DFT results

We ran r2SCAN meta-GGA on Sr2Mg2P3 (C2/m) and found that its formation energy is -1.15 eV per atom.
When rhombohedral ZrNbC<sub>2</sub> (R-3m) is calculated with r2SCAN meta-GGA, the formation energy is -0.84 eV per atom.
We ran r2SCAN meta-GGA on hexagonal Zr<sub>2</sub>Ni<sub>12</sub>P<sub>7</sub> (P-6) and found that its formation energy is -0.78 eV per atom.
We ran r2SCAN+rVV10 on Suzuki phase Li<sub>6</sub>MgBr<sub>8</sub> and found that its formation energy is -1.73 eV per atom.
We ran r2SCAN meta-GGA on rhombohedral Fe<sub>5</sub>CoGa<sub>2</sub> (R3m) and found that its formation energy is -0.10 eV per atom.
We ran r2SCAN meta-GGA on rhombohedral Sc<sub>6</sub>TeO<sub>12</sub> (R-3) and found that its formation energy is -3.33 eV per atom.
We ran r2SCAN meta-GGA on TaS2 (P63/mmc) (no spin) and found that its formation energy is -1.20 eV per atom. Experiment gives TaS2 (P63/mmc) a formation enthalpy of -354 kJ/mol (powder, Kubaschewski's thermochemical tables).
When Ba3ZrNb2O9 (P63/mmc) is calculated with r2SCAN meta-GGA, the formation energy is -3.24 eV per atom.
When monoclinic Ti<sub>2</sub>VO<sub>5</sub> (C2/c) is calculated with r2SCAN meta-GGA, the formation energy is -3.13 eV per atom.
We ran HSE06 hybrid DFT on Na8Al6Si6O25 (P23) and found that its formation energy is -2.73 eV per atom.
We ran r2SCAN+rVV10 on rhombohedral Ca<sub>5</sub>Al<sub>9</sub> (R-3m) and found that its formation energy is -0.34 eV per atom.
When Fe2TeO6 (Pbcn) is calculated with r2SCAN+U, the formation energy is -1.49 eV per atom.
We ran r2SCAN meta-GGA on orthorhombic Y<sub>3</sub>CoAl<sub>3</sub> (Cmcm) and found that its formation energy is -0.36 eV per atom.
We ran r2SCAN meta-GGA on orthorhombic Fe<sub>6</sub>GaAl<sub>5</sub> (Cmmm) and found that its formation energy is -0.23 eV per atom.
When hexagonal ScGaO<sub>3</sub> (P6<sub>3</sub>cm) is calculated with PBE0, the formation energy is -2.86 eV per atom.
When tetragonal CuZn<sub>2</sub>GaTe<sub>4</sub> (I-42m) is calculated with HSE06+D3, the formation energy is -0.43 eV per atom.